Calculated properties

Within PBE, Ti5PtBi2 in I4/mcm is found to have a cell volume per atom of 19.0 A^3/atom. Within r²SCAN, Ca3HgTl in Pmc21 is found to have a net magnetic moment μ of 0.00 μB per atom. Within r2SCAN+U, tetragonal cobalt trifluoride in I41/amd, no. 141 is found to have a maximum local moment m_max of 3.15 μ_B, a μ0M of 0.00 T and an energy change from FM to the most stable non-FM ordering of -101 meV per magnetic atom. Experiment gives CoF3 (rhombohedral VF3 type, R-3c) an ordered moment of 4.4 μB (for Co, neutron diffraction). Within r²SCAN, cubic CdCs2GeCl6 in Fm-3m, no. 225 is found to have a net magnetic moment μ of 0.00 μB per atom. rhombohedral CuNi3Ca2 in R-3m, no. 166 was studied in r²SCAN, where its cell volume per atom equals 15.4 A^3/atom. cubic RbCsO in F-43m, no. 216 was studied in HSE06, where its cell volume per atom equals 28.4 A^3/atom. Tl4PbO3 in P3m1 was studied in r²SCAN, where its calculated density equals 9.69 g/cc and its decomposition energy (negative if stable) equals 80 meV atom⁻¹. rhombohedral magnesium hafnate in R-3, no. 148 was studied in r²SCAN, where its cell volume per atom equals 11.5 A^3/atom. orthorhombic CdHoCsTe3 in Cmcm, no. 63 was studied in PBE, where its cell volume per atom equals 39.0 A^3/atom. As measured, it has a volume of 36.72 Å³/atom (293 K, diffraction). Within PBE, stolzite (PWO) is found to have a calculated density of 8.03 g/cc, a decomposition energy (negative if stable) of -54 meV atom⁻¹ and a cohesive energy of 5.91 eV per atom. When it is measured, the density is 8.46 g/cm³ (given as specific gravity). Within r²SCAN, cubic Tc2NbZr in Fm-3m, no. 225 is found to have a calculated density of 9.43 g/cc, a decomposition energy (negative if stable) of 9 meV atom⁻¹, a cohesive energy of 6.57 eV per atom and a Fermi-level density of states of 0.77 per eV per atom. Cs6Fe4O9 in C2 was studied in r²SCAN, where its calculated density equals 4.89 g/cc and its cohesive energy equals 4.23 eV per atom. Within r2SCAN+rVV10, beta-zirconium nitride bromide is found to have an enthalpy of formation of -1.94 eV per atom. orthorhombic PtNa2O3 in Fddd, no. 70 was studied in the RPA on the volume (on PBEsol's orbitals), where its equilibrium volume V0 within the random phase approximation (RPA) equals 11.20 A^3/atom. Measurements on it find a volume of 11.17 Å³/atom (diffraction). orthorhombic RuVAs in Pnma, no. 62 was studied in PBE, where its cell volume per atom equals 14.6 A^3/atom. Within r²SCAN, rhombohedral Nd2Ba3O6 in R-3, no. 148 is found to have a cell volume per atom of 21.8 A^3/atom. xenotime terbium phosphate was studied in PBE, where its calculated density equals 5.65 g/cc and its decomposition energy (negative if stable) equals -163 meV atom⁻¹. rhombohedral Ni2NaS3 in R-3m, no. 166 was studied in r2SCAN+rVV10, where its calculated density equals 3.70 g/cc, its decomposition energy (negative if stable) equals 35 meV atom⁻¹ and its cohesive energy equals 4.03 eV per atom. calcite-type aluminum orthoborate was studied in r2SCAN, harmonic, where its lowest Γ-point optical phonon frequency (r2SCAN, negative if imaginary) equals 322 cm⁻¹, its highest Γ-point phonon frequency without LO-TO splitting (r2SCAN) equals 1266 cm⁻¹, its lowest cell-doubling phonon frequency (r2SCAN, negative if imaginary) equals 201 cm⁻¹, its largest imaginary phonon frequency (r2SCAN, given as negative, 0 if none) equals 0 cm⁻¹, its highest frequency in the r²SCAN phonon dispersion equals 1452 cm⁻¹ and its r²SCAN mean phonon frequency equals 616 cm⁻¹. Within r2SCAN+rVV10, orthorhombic Pb2OF2 in Pnma, no. 62 is found to have an enthalpy of formation of -2.05 eV per atom. Within r2SCAN+rVV10, hexagonal gallium monoxide in P63/mmc, no. 194 is found to have a calculated density of 5.40 g/cc and a cohesive energy of 4.57 eV per atom. triclinic TcTiS2Br2 in P-1, no. 2 was studied in r2SCAN+rVV10, where its cell volume per atom equals 21.7 A^3/atom. monoclinic nickel oxide hydroxide in C2/c, no. 15 was studied in r2SCAN+U, where its cell volume per atom equals 8.7 A^3/atom. orthorhombic ordered Ga0.5Al0.5N in Pna21, no. 33 was studied in PBE, where its enthalpy of formation equals -0.90 eV per atom.